Calculated properties

Formula, Space group, Case, Method, Remark, Result, observed
tetragonal MgHf2Ge2, "P4/mbm, tetragonal", non-spin-polarized, r2SCAN, -, density 9.39 g/cm³; cohesive energy 4.96 eV/atom; states at Fermi level 0.334 per eV per atom, -
rhombohedral Li4CaEuSi2, "R-3m, rhombohedral", -, r2SCAN+rVV10, -, density 3.19 g/cm³; energy above competing phases 15 meV/atom; cohesive energy 2.95 eV/atom; states at Fermi level 0.12 per eV per atom, -
monoclinic LiAg3VO4, "C2/m, monoclinic", -, r2SCAN+rVV10, -, volume 13.8 Å³/atom, -
tetragonal RbCoO2, "I-42d, tetragonal", -, r2SCAN+U fit to orders, -, magnon bandwidth by the fit to orders 150 meV; Curie-Weiss temperature by the fit to orders -1448 K; magnon speed by the fit to orders 47.4 km/s; mean-field Néel temperature by the fit to orders 1160 K, -
monoclinic Sr5H4Br6, "C2/m, monoclinic", non-spin-polarized, PBE, -, volume 25.3 Å³/atom, -
tetragonal FeCrO4, "I-4, tetragonal", share: 35, HSE06 with 35% exact exchange, -, band gap by HSE06 with 35% exact exchange 2.66 eV, -
layered perovskite Sr2RuO4, -, -, PBEsol+DMFT at 600 K, -, "magnetic ions' share of the states at the poorer edge of the gap by DMFT, taken as 0 if there is no gap or a wide band sets it 0.0 %", -
tetragonal LaNi9Si2, "I4_1/amd, tetragonal", -, r2SCAN, -, magnetic moment 0.00 μB/atom, -
ZrTi5Be2N2, Amm2, -, r2SCAN, -, magnetic moment 0.00 μB/atom, -
tetragonal KCoO2, "I-42d, tetragonal", -, HSE06, -, volume 15.1 Å³/atom, KCoO2 (P4/nmm): volume = 14.36 Å³/atom (diffraction)
Pr5Pt3Au, P63/mcm, compare: mixture, PBEsol, 4f levels left out, volume in PBEsol 25.18 Å³ per atom; formation energy in PBEsol -0.738 eV per atom, -
kesterite Cu2ZnGeS4, I-4, -, PBE, -, density 4.27 g/cm³; energy above competing phases -3 meV/atom; cohesive energy 3.48 eV/atom, "Cu2ZnGeS4 (orthorhombic, Pmn21): density = 4.37 g/cm³ (experimental density)"
rhombohedral Ni3Fe2TcO8, "R-3m, rhombohedral", -, r2SCAN, -, largest atomic moment 3.52 μB; magnetisation 0.08 T, -
hexagonal Mg(OH)Br, "P6_3mc, hexagonal", -, r2SCAN+D3, -, volume 13.9 Å³/atom, -
tetragonal Ba3FeO5, "I422, tetragonal", -, r2SCAN, -, largest atomic moment 2.81 μB; magnetisation 0.00 T; lead of parallel spins over the best other order -3 meV per magnetic atom, -
Ag2FeSnS4, Pm, -, r2SCAN+rVV10, -, formation energy -0.33 eV/atom, "Ag2FeSnS4 (I-42m): formation enthalpy = -322.1 kJ/mol (298 K, solid-state EMF)"
rhombohedral Li2SnF6, "R-3, rhombohedral", -, r2SCAN+rVV10, -, formation energy -2.92 eV/atom, -
orthorhombic BaNiO2, "Cmcm, orthorhombic", -, a test of r2SCAN's magnetic order (no splitting calculated), -, mean altermagnetic splitting in HSE06 0.000 eV, -
cubic AcVO3, "Pm-3m, cubic", -, r2SCAN+U, the magnetic order is undecided, magnetic moment 0.00 μB/atom, -
tetragonal Os4Al5, "I4/mmm, tetragonal", -, r2SCAN, -, volume 14.1 Å³/atom, -
rhombohedral PO2, "R3m, rhombohedral", -, PBE, -, formation energy -1.78 eV/atom, -
triclinic Li2VIO7, "P-1, triclinic", -, r2SCAN+U, -, density 4.29 g/cm³; energy above competing phases 38 meV/atom, -
tetragonal TlPbF3, "P4/nmm, tetragonal", -, r2SCAN+rVV10, -, calculated band gap 3.51 eV, -
tetragonal CsVOF3, "P4bm, tetragonal", -, r2SCAN, -, formation energy -3.06 eV/atom, -
cubic RhPdIn2, "Fm-3m, cubic", -, r2SCAN, -, shear modulus 31 GPa; Young's modulus 88 GPa, -
tetragonal Cs2CdI2Cl4, "P4/mmm, tetragonal", -, HSE06, -, calculated band gap 2.58 eV, -
hexagonal La2CoGe3, "P6/mmm, hexagonal", -, PBE, -, volume 22.3 Å³/atom, -
Ti3Fe5Co4Al4, P-43m, -, r2SCAN, -, largest atomic moment 2.97 μB; magnetisation 0.25 T; size of the spin polarisation at Fermi level 70 %; lead of parallel spins over the best other order 20 meV per magnetic atom, -
monoclinic ordered Ga0.5Al0.5Te, "Cm, monoclinic", -, r2SCAN with spin-orbit coupling, -, band gap with spin-orbit coupling in r2SCAN 1.39 eV, -
Sc2H, P-6m2, -, PBE, -, density 2.94 g/cm³; energy above competing phases 18 meV/atom; cohesive energy 3.82 eV/atom; states at Fermi level 0.73 per eV per atom, -
orthorhombic NaLiBeCl4, "Ama2, orthorhombic", -, PBE, -, volume 22.6 Å³/atom, -
trigonal Cs2SnF6, "P-3m1, trigonal", -, r2SCAN, -, bulk modulus 25 GPa, -